Simulation summary

| Formula | Space group | System | Method | Remark | Result | expt. |
|---|---|---|---|---|---|---|
| ordered WS₀.₂₅Se₁.₇₅ | No. 156 | biaxial ε∥ = +1.6%, (0001) plane | rev-vdW-DF2 | - | mh* (harmonic average over directions) 0.964 m0; elastic strain energy 7.083 meV per atom; mean biaxial stress (tension positive) 3.498 GPa | - |
| PtCoFeTi | No. 99 | uniaxial [110] strain of +3%, laterally clamped | PBE | doubtful | elastic strain energy 9.792 meV per atom | - |
| SnCd₂GeS₄ | - | ultrathin sheet | PBE | doubtful | electron work function 4.0 eV | - |
| InN | - | (0001)-plane biaxial strain: +1.5%, cell clamped out of plane | PBEsol | without LO-TO splitting | ω_max(Γ) 540 cm^-1 | InN (F-43m): highest zone-centre phonon 457 cm⁻¹ (film, Raman scattering) |
| IrCoAl2 | Fm-3m | +2% uniaxial strain along [111], other dimensions held | LDA | - | density of states within about 0.2 eV of the Fermi energy 0.413 states/eV per atom; avg. Fermi velocity vF 3.574 10⁵ m/s | - |
| CuNiPtMo₉ | No. 99 | biaxial ε∥ = +0.8%, (001) plane | PBEsol | - | cell volume per atom 15 A^3/atom | - |
| Mg₃O₂Se | No. 164 | - | SevenNet-0 (machine-learned potential) | - | incompressibility 111 GPa | - |
| AlIn₂P₃ | No. 156 | - | r²SCAN | - | cell volume per atom 24 A^3/atom | - |
| GeBi₂Te₄ | - | ultrathin sheet | WC | - | electron affinity 4.2 eV | - |
| ScTaS2Te2 | P3m1 | - | PBE+D3(BJ) | - | lattice parameter a 3.501 Å; c 13.26 Å; ρ 6.431 g/cm³; mean distance to the closest neighbouring atom 2.619 Å | - |
| 3R-InCuO₂ | - | - | LDA | - | frequency of the lowest Γ-point optical mode (negative values denote imaginary frequencies) 128.9 cm^-1 | - |
| β-quartz GeO2 | P6222 | at 4 GPa | r²SCAN | - | cell volume per atom 16 A^3/atom | GeO2 (P42/mnm) at ambient pressure: volume 9.22 Å³/atom (diffraction) |
| Zn₅MgSe₃Te₃ | No. 156 | [11-20]–[0001] shear strain: +1.12% | HSE06@PBE | - | calculated VBM–CBM gap 1.5 eV | - |
| Ti₂LuRbO₆ | No. 38 | - | PBE | without LO-TO splitting | ω_max(Γ) 725 cm^-1 | - |
| β-Ga₂O₃ | - | - | PBEsol | - | frequency of the lowest Γ-point optical mode (negative values denote imaginary frequencies) 105.6 cm^-1; direction-averaged optical dielectric constant 4.122; directionally averaged long-wavelength refractive index 2.030 | electronic permittivity 3.6 (β), refractive index 1.95 (β, at 800 nm, approximate, anisotropy very small) |
| ordered Cd₀.₅Zn₀.₅S | No. 156 | - | HSE06@PBE | - | calculated VBM–CBM gap 2.4 eV | - |
| ReMoS₄ | - | ultrathin sheet | PBE | - | lattice parameter a 3.141 Å; length of lattice vector b 5.560 Å; mean distance to the closest neighbouring atom 2.397 Å; vertical height h between the lowest and highest atoms 3.270 Å | - |
| VWS₂Se₂ | - | ultrathin sheet | PBE | - | magnetization M 0.0 μB/atom | - |
| Na2VAlO4 | C2/m | spins alternating (010) planes | r²SCAN | - | magnetization M 0.0 μB/atom | - |
| BiSn | No. 119 | (100)-plane biaxial strain: +3.6%, cell clamped out of plane | PET-OMat-S (machine-learned potential) | - | elastic strain energy 22.07 meV per atom; mean biaxial stress (tension positive) 2.861 GPa | - |
| ZnMgSi | No. 187 | - | PBE | - | cell volume per atom 18 A^3/atom | - |
| ordered Hf₀.₇₅Zr₀.₂₅O₂ | No. 25 | biaxial ε∥ = -1.6%, (100) plane | HSE06@PBE | - | calculated VBM–CBM gap 6.3 eV | - |
| Sn₈Cu₃Au₅ | No. 12 | biaxial ε∥ = +0.75%, (001) plane | r²SCAN | - | density of states within about 0.4 eV of the Fermi energy 0.334 states/eV per atom; elastic strain energy 0.965 meV per atom; mean biaxial stress (tension positive) 0.911 GPa | - |
| GaCuCl₂Br₂ | No. 8 | - | LDA | - | ΔHf -1.0 eV per atom | - |
| VTiO₄ | No. 65 | biaxial ε∥ = +1%, (010) plane | PBEsol+U | - | largest atomic spin magnetic moment 1.036 μ_B | - |
| AlYN₂ | No. 141 | - | MS2 | - | mh* (harmonic average over directions) 0.445 m0 | - |
| PtZrS₄ | - | ultrathin sheet, uniaxially strained by +0.8% along a shortest lattice vector | revPBE | - | ionization potential 6.0 eV | - |
| TiSnPb₂O₆ | No. 160 | - | r²SCAN | doubtful: it includes the strain energy of another functional's geometry | ΔHf -2.0 eV per atom | - |
| Cu₂ReCl₆ | No. 148 | - | rSCAN | not the ground state | calculated VBM–CBM gap 0.8 eV | - |
| WNbS₂Se₂ | No. 156 | biaxial ε∥ = -1.6%, (0001) plane | MS2 | - | density of states within about 0.2 eV of the Fermi energy 0.443 states/eV per atom | - |
| Zn₂CdMgO₄ | No. 38 | uniaxial [100] strain of +2%, laterally clamped | PBE | - | calculated VBM–CBM gap 0.8 eV | - |
| rutile HfO₂ | - | +1% uniaxial deformation along [110] | GLLB-SC | - | electron band mass 0.84 m0 | - |